When hexagonal PdS2 in P63/mmc is calculated with optB86b-vdW (remark: doubtful: it includes the strain energy of another functional's geometry), the heat of formation is -0.04 eV/atom. In the lab, PdS2 (Pbca) shows a formation enthalpy of -78 kJ/mol (give or take 0.044, at 298 K).
When TaC in P63mc is calculated with revPBE, the density of states within about 0.4 eV of the Fermi energy is 0.412 states/eV per atom.
When orthorhombic TiZrPb2O6 in Imm2 is calculated with r²SCAN, the computed band gap is 2.84 eV.
We ran LAK on orthorhombic ordered ZrSe0.5S0.5 in Imm2 (on the lattice of Ti2SeS) and found that its density of states within about 0.2 eV of the Fermi energy is 0.073 states/eV per atom.
We ran PET-OMat-S (machine-learned potential) on RhO2 in P42/mnm (+2.25% uniaxial strain along [110]) and found that its cell volume per atom is 10.8 A^3/atom.
We ran GGA-PBE on trigonal VTiHfN3 in P3m1 and found that its density of states within about 0.4 eV of the Fermi energy is 0.530 states/eV per atom.
We ran GGA-PBE on monoclinic VTaO5 in Pm and found that its cell volume per atom is 13.0 A^3/atom. In the lab, VTaO5 (Pnma) shows a volume of 16.19 Å³/atom (diffraction).
When hexagonal Al3Nb3C5 in P63/mmc is calculated with GGA-PBE, the density of states within about 0.4 eV of the Fermi energy is 0.302 states/eV per atom.
We ran r²SCAN on orthorhombic Cr3KF10 in Fdd2 and found that its largest on-site spin moment is 2.850 Bohr magnetons.
We ran MEAM (force field) on tetragonal Ni6FeMn in P4/mmm (+0.8% biaxial strain in the (001) plane) and found that its cell volume per atom is 11.3 A^3/atom.
We ran LDA on hexagonal ordered MnS0.5Te0.5 in P-6m2 (+3.6% shear strain between [11-20] and [0001]) and found that its average Fermi velocity is 2.918 10⁵ m/s and its largest on-site spin moment is 3.757 Bohr magnetons.
When GeSi2N4 in Pm (-0.8% uniaxial strain along [001]) is calculated with HSE06@PBE, the computed smallest direct gap is 5.419 eV.
When α-Si3N4 in P31c (+1.5% shear strain between [1-100] and [0001]) is calculated with GFN1-xTB (tight binding), the electron effective mass m* is 0.85 m_0. Experimentally, Si3N4 (amorphous) has an electron mass of 0.5 m_e (film, approximate value).
When CdZnSSe in P3m1 is calculated with GGA-PBE, the a is 4.120 angstrom, the cell parameter along the c axis is 6.759 angstrom, the density is 4.827 g/cm3 and the average distance from each atom to its closest neighbor is 2.442 angstrom.
When cubic ordered Sn0.5Ge0.5 in F-43m is calculated with r²SCAN (remark: doubtful: it includes the strain energy of another functional's geometry), the ΔE relative to R3m is -76.64 meV/atom.
When anatase TiO2 in I41/amd (-2% biaxial strain in the (110) plane) is calculated with GGA-PBEsol (remark: doubtful), the direction-averaged hole mass mh (harmonic mean) is 1.384 m_0. Experimentally, unstrained TiO2 (anatase, I41/amd) has a hole mass of 0.8 m_e.